Calculated properties

rhombohedral VMn3Se6 (R-3), -1.6% biaxial strain parallel to (0001) by PBEsol+DMFT => largest lasting moment of a d shell in the paramagnet 3.999 μB, largest instantaneous moment of a d shell 4.113 μB
Mo2Co (I4/mcm), -2.25% uniaxial strain along [110], other dimensions held by hybrid DFT (HSE06) => theoretical band gap 0.00 eV
hexagonal ZnS (P63mc), ε_[11-20] = -1.2%, uniaxial by DFT (r2SCAN) => volume 19.4 Å³/atom [experiment: unstrained ZnS (8-layer polytype, P63mc): volume = 19.71 Å³/atom (diffraction)]
orthorhombic Al2ZrO5 (Cmcm) by DFT (LDA) => hole mass (harmonic mean over directions) 1.136 m_e
monoclinic Mn2Fe2PdNi3 (C2/m) by SOGGA (remark: doubtful: it includes the strain energy of another functional's geometry) => formation energy -0.01 eV/atom
monoclinic ordered Zr2Al0.5In0.5 (Cm) by r2SCAN+rVV10 (remark: doubtful: it includes the strain energy of another functional's geometry) => formation energy -0.38 eV/atom
orthorhombic MoIn2SbO8 (Cmmm) by hybrid DFT (HSE06) => magnetic moment 0.08 μB/atom
PbFe2Cl6 (P-31m) by DFT (LDA) => density of states within about 0.2 eV of the Fermi level 1.305 states/eV per atom, spin polarisation near the Fermi level -100 %, largest spin moment on one atom 3.363 μB
tetragonal Ag2ZnSiTe4 (I-42m) by hybrid DFT (HSE06) => theoretical smallest direct gap 0.919 eV
rhombohedral In4B3As7 (R3m) by PET-OMAD-S (machine-learned potential) => lowest optical phonon at the zone centre (negative if imaginary) 23.53 cm⁻¹
In4GaP5 (R-3m) by BLYP (remark: doubtful) => density of states within about 0.2 eV of the Fermi level 0.504 states/eV per atom
C34H28N4 (C2/m), at 6 GPa by r2SCAN+D3(BJ) => volume 7.6 Å³/atom [experiment: C34H28N4 (C2/m) at ambient pressure: volume = 10.25 Å³/atom (296 K, diffraction)]
monoclinic Ta2Re2S6TeSe (Cm) by PET-OMAD-S (machine-learned potential) => volume 19.6 Å³/atom
orthorhombic Mn3Ga4 (Immm) by DFT (r2SCAN) => volume 15.0 Å³/atom
monoclinic InAl3STe5 (Cm), under 1.5 GPa pressure by r2SCAN+rVV10 (remark: doubtful) => electron effective mass 0.26 m_e
orthorhombic Na2TlInI4 (Imma) by PET-MAD-S 1.6 (machine-learned potential) => shear modulus (Hill average) 7.01 GPa, Young's modulus (Hill average) 18.39 GPa, Poisson's ratio (Hill average) 0.312, longitudinal speed of sound in a polycrystal 2.316 km/s, transverse speed of sound in a polycrystal 1.210 km/s, elastic Debye temperature 120.0 K
NbSn3S5Se3 (Cm) by DFT (r2SCAN) => density of states within about 0.4 eV of the Fermi level 0.305 states/eV per atom
tetragonal Hf2OsIn (P4/mmm) by SCAN (remark: doubtful: it includes the strain energy of another functional's geometry) => formation energy -0.53 eV/atom
CaMgTi4O10 (Amm2), +0.5% uniaxial strain along [001] by hybrid DFT (HSE06) => theoretical band gap 4.65 eV
cubic RhNiZnGa (F-43m), +1.2% biaxial strain parallel to (110) by DFT (PBEsol) => density of states within about 0.2 eV of the Fermi level 0.505 states/eV per atom, mean Fermi velocity 4.557 10⁵ m/s, energy relative to the unstrained cell 2.829 meV/atom, mean in-plane stress, positive in tension 3.031 GPa
tetragonal Na2NbBr4I2 (I4/mmm) by PET-OMat-S (machine-learned potential) => formation energy -1.09 eV/atom
monoclinic ordered GaTe0.25Se0.75 (Cm), ε_[010] = +0.8%, uniaxial by PET-OMat-S+D3(BJ) (machine-learned potential) => volume 26.1 Å³/atom
B1 CdS, -1.5% biaxial strain parallel to (110) by hybrid DFT (HSE06) => theoretical smallest direct gap 2.716 eV, energy relative to the unstrained cell 4.423 meV/atom, mean in-plane stress, positive in tension -2.156 GPa [experiment: unstrained CdS (P63mc): band gap = 2.5 eV (298 K)]
trigonal Pb6SSe4Te (P3m1) by DFT (r2SCAN) => volume 29.8 Å³/atom